[BEEF-vdW] hexagonal Laves phase YOs₂: μ_spin(Os) = 0.00 μ_B
[LAK] NaOsO3 in Pnma: μ_spin(Os) = 1.27 μ_B; vs measured: ordered moment 1 μB (perovskite, for Os)
[r2SCANh] C14 ScOs₂: μ_spin(Os) = 0.23 μ_B
[revPBE+D3] RbOs₂O₆ beta-pyrochlore: μ_spin(Os) = 0.00 μ_B
[SCAN] LaOs2 in P63/mmc: μ_spin(Os) = 0.00 μ_B
[optB86b-vdW] tetragonal OsO₂ in P4₂/mnm, No. 136: μ_spin(Os) = 0.00 μ_B